Computed values

Crystal & Space group & System & Functional & Volume [Å³/atom] & observed \\
\hline
Mg2CdHgS2Se2 & Pmm2 & - & PBEsol & 25.4 & - \\
V2Al3Zn3 & C222 & - & PBEsol & 14.1 & - \\
Pb2CdSe2Te & P3m1 & - & LDA & 26.9 & - \\
LaYPd2Ga2 & P-3m1 & - & r2SCAN+rVV10 & 21.1 & - \\
Ge2Sn4SiC & Amm2 & -0.8% uniaxial strain parallel to [100] & r2SCAN & 25.0 & - \\
PdIn & Pm-3m & -1% biaxial strain in the (111) plane & r2SCAN & 17.3 & - \\
La3RuSb & Pm-3m & - & HSE06 & 31.8 & - \\
HfTiCu & P4/nmm & - & PBEsol & 16.4 & - \\
Pd3Cu5 & Cmmm & +2.4% uniaxial strain along [001] & MEAM (force field) & 12.4 & - \\
L1₁-ordered PtCu & - & at 9 GPa & MACE-MPA-0 (machine-learned potential) & 13.4 & - \\
MoZrTa2Si2 & Fmm2 & - & HSE06 & 16.3 & - \\
LaNiCuGa & R3m & - & SevenNet-0 (machine-learned potential) & 18.9 & - \\
Li2HfBr6 & P-31m & - & HSE06+D3 & 27.6 & - \\
GaBNAs & P-6m2 & - & r2SCAN+D3(BJ) & 16.1 & - \\
ordered PbMnS1.5Te0.5 & Pm & - & HSE06 & 28.1 & - \\
Rh3Ru & Pm-3m & - & HSE06 & 13.4 & - \\
Li2MgBr4 & Cmmm & - & PBE0 & 23.8 & - \\
Li3TaS4 & P-43m & - & r2SCAN & 27.8 & - \\
Heusler ScPd2Sn & Fm-3m & - & r2SCAN+SOC & 17.5 & volume = 17.19 Å³/atom (diffraction) \\
Zn2SnSe4 & I-42m & - & PET-OMat-S (machine-learned potential) & 26.8 & - \\
epsilon-Au3In & - & at 6 GPa & PBEsol & 17.2 & Au3In (Pmmn) at ambient pressure: volume = 17.98 Å³/atom (diffraction) \\
ordered ZnS0.5Se0.5 & Cm & - & Stillinger-Weber (force field) & 21.4 & - \\
HfSnS2Se2 & P-3m1 & -1.5% biaxial strain in the (0001) plane & r2SCAN+D3(BJ) & 23.4 & - \\
AgCuSc2Se4 & I-4 & at 4 GPa & LDA & 23.1 & - \\
BaCaAu2Bi2 & P-3m1 & - & LDA & 27.0 & - \\
Ti2MoAl2 & C2/m & - & PET-MAD-S 1.6 (machine-learned potential) & 15.9 & - \\
BeCd2ZnS4 & R3m & +1.2% uniaxial strain parallel to [11-20] & PET-OMAD-S+D3(BJ) (machine-learned potential) & 20.0 & - \\
Cu2CdGeS2Se2 & C2 & - & PBEsol & 20.9 & - \\
TiFeNiAl & F-43m & (001)-plane biaxial strain: +1.5% & mBEEF & 12.5 & - \\
Ti2VMoN2 & Imm2 & -1% uniaxial strain parallel to [001] & r2SCAN+rVV10 & 11.7 & - \\
Ba2CaSbBr2Cl & P4/mmm & - & r2SCAN & 40.3 & - \\
K2BaMo2O8 & R-3m & -2% uniaxial strain along [1-100] & MACE-MPA-0+D3(BJ) (machine-learned potential) & 17.7 & - \\